Computed values

We ran r2SCAN's bands fitted to HSE06's (with spin-orbit coupling) on tetragonal thallium indium diselenide [I4/mcm] (temperature: 600, bands: hse06, carriers: electrons, doping: 19) and found that its Eg of the adopted band structure in HSE06 with spin-orbit interaction is 0.89 eV.
We ran r²SCAN on Ta2CrCo20B6 [Fm-3m] and found that its ΔHf is -0.2 eV atom⁻¹.
When TlCuO [C2/c] is calculated with r2SCAN+U, the V/N is 21 A^3/atom.
We ran r2SCAN+rVV10 on the ordered SnSb0.5As1.5 (101) surface [I4/mmm] and found that its work function is 4.6 eV.
We ran r²SCAN on the Ta3Re (110) surface [Immm] and found that its surface energy σ is 3.3 J/m2.
When BiScGe2Te6 [R3] is calculated with r2SCAN+rVV10, the shear modulus is 16 GPa and the elastic modulus (E) is 39 GPa.
We ran Boltzmann equation in r2SCAN+U on MoBO3 [R-3c] (temperature: 300) (remark: without scattering by spins) and found that its r2SCAN+U BTE lattice thermal conductivity κ_lat at 300 K, averaged over x, y and z is 37.56 W m-1 K-1, its smallest eigenvalue of the κ_lat tensor (r2SCAN+U, T = 300 K) is 34.4 W m-1 K-1 and its lattice thermal conductivity anisotropy κ_max/κ_min at 300 K (r2SCAN+U, BTE) is 1.14.
We ran r2SCAN+U+rVV10 on Mg2TiCl6 [Pnnm] and found that its V/N is 22 A^3/atom.
When BeB2O4 [I-42d] (temperature: 300) is calculated with Boltzmann equation in r2SCAN, the average lattice thermal conductivity at 300 K from the Boltzmann transport equation with r2SCAN is 143.73 W m-1 K-1, the lattice thermal conductivity along the least conductive direction at 300 K (BTE, r2SCAN) is 142.54 W m-1 K-1, the κL anisotropy (max/min) at 300 K from the r²SCAN phonon BTE is 1.01, the ⟨Γ/ω⟩ (phonon BTE, r2SCAN, 300 K) is 0.18 % and the fractional contribution of intermode tunnelling to κph at T = 300 K from the phonon Boltzmann equation in r2SCAN is 0.63 %.
When CsCo4As4 [Cmmm] (double counting: fixed, bands: r2scan, kelvin: 600, wavelength: 5000) is calculated with r2SCAN+DMFT at 600 K with no U on the anions and a fixed double counting, the paramagnetic gap from the DMFT optics calculation is 0.0 eV, the DMFT-calculated reflectivity R at λ = 5000 nm is 68 %, the DMFT absorption coefficient at 5000 nm is 21.0 per μm, the ratio of DMFT to DFT optical spectral weight up to 0.5 eV is 98 %, the solar absorptance αs of a planar surface (DMFT) is 58 % and the visible light transmittance of a 10 nm metal film (DMFT) is 42 %.
When PbCr2VO6 [Cmc21] (temperature: 300) is calculated with Boltzmann equation in PET-OMat, on a structure that the potential relaxed and DFT didn't, the relative coherence contribution to the lattice thermal conductivity at 300 K (BTE, machine-learned potential) is 11.21 %, the 4ph share of the total scattering rate of heat-carrying phonons at 300 K (phonon BTE with an ML potential) is 7.9 %, the cutoff MFP giving half of the total lattice thermal conductivity at 300 K by the BTE with a machine-learned force field is 7.1 nm, the lattice thermal conductivity along the a axis at 300 K from the Boltzmann transport equation with a machine learning interatomic potential is 5.61 W m-1 K-1, the b-axis lattice thermal conductivity at 300 K (machine-learned interatomic potential, phonon BTE) is 5.36 W m-1 K-1 and the lattice thermal conductivity κL in the c direction at 300 K from the phonon BTE with a machine learning interatomic potential is 1.18 W m-1 K-1.
When the NbNiIr (101) surface [Pnma] (spin polarization neglected) is calculated with r²SCAN, the work function is 4.5 eV.
When Mo4N2H [P-3m1] is calculated with r²SCAN, the computed energy gap is 0.0 eV.
We ran r²SCAN on GdFeNi4 [P6/mmm] and found that its magnetic moment per atom is 0.5 μB per atom.
We ran r²SCAN on PtSnO4 [P21212] (temperature: 300) and found that its LTC in the direction of easiest heat flow at 300 K from the phonon Boltzmann equation at the r2SCAN level is 21.03 W m-1 K-1, its r2SCAN-BTE orientationally averaged lattice thermal conductivity at 300 K in the isotopically pure limit is 18.89 W m-1 K-1, its four-phonon scattering rate of heat-carrying phonons normalized to their total rate at 300 K (Boltzmann equation, r2SCAN functional) is 13.9 %, its phonon mean-free-path at a normalised accumulated thermal conductivity of 0.5 at 300 K (Peierls–Boltzmann equation, r²SCAN) is 48.3 nm, its lattice thermal conductivity along the a axis at 300 K from the Boltzmann transport equation with r2SCAN is 16.42 W m-1 K-1 and its phonon thermal conductivity along b at 300 K from r²SCAN Boltzmann transport calculations is 18.03 W m-1 K-1.
We ran full matrix elements in PBEsol, on HSE06's bands on PdO2 (palladium dioxide) [P-3m1] (carriers: electrons) and found that its electron mobility μe (full matrix elements) is 100 cm² V⁻¹ s⁻¹.
We ran r²SCAN on Rh2B [Pnnm] and found that its compression modulus is 254 GPa.
When In4AsP3 [Amm2] is calculated with MPB, on r2SCAN+rVV10 with the gap of HSE06, the short-wavelength limit of anomalous group-velocity dispersion in a waveguide is 1306 nm.
When Mg(C2H3O2)2·2H2O [C2/c] is calculated with r2SCAN+rVV10, the computed energy gap is 6.0 eV.
When Ca2CuWO6 [P-1] is calculated with r2SCAN+U, the ΔHf is -2.5 eV atom⁻¹.
When Cs4VSe4 [P-43n] is calculated with HSE06, the computed direct gap Eg^dir is 1.94 eV and the bandgap calculated with spin–orbit coupling (SOC) is 1.90 eV.
We ran phonons alone in r2SCAN, at 300 K on MgTi4B4N3 [P-3m1] (spin-orbit: if heavy) and found that its intrinsic (phonon-limited) resistivity ρ at 300 K is 59.98 micro-ohm cm and its electronic mean free path ℓ at T = 300 K from r²SCAN, with any spin–orbit coupling correction included is 3.2 nm.
We ran r²SCAN on pyrochlore gadolinium zirconate and found that its compression modulus is 177 GPa. In the lab, it shows a bulk modulus of 174 GPa (ultrasonic pulse-echo).
When In2AlAsP3H3 [Cmc21] is calculated with HSEsol, the V/N is 20 A^3/atom.